crystal; space group; experimental value; theory; remark; result
BiSbTeSe₂; R3m; -; r²SCAN+rVV10; -; ΔHf -0.32 eV atom⁻¹
strontium gallate; P2₁/c; SrGa2O4 (phase not stated): optical gap 4.7 eV (optical absorption); RPBE; -; computed E_gap 3.07 eV
LiSrBO₃; P2₁/c; volume 11.64 Å³/atom (diffraction); BEEF-vdW; -; volume 12.3 A^3/atom
BaSi2O5; Pnma; refractive index 1.617 (sanbornite (β, orthorhombic), at 589 nm, single value for biaxial crystal); B3LYP; of the electrons alone, at long wavelengths; "refractive index (RI) 1.58; birefringence 0.0234"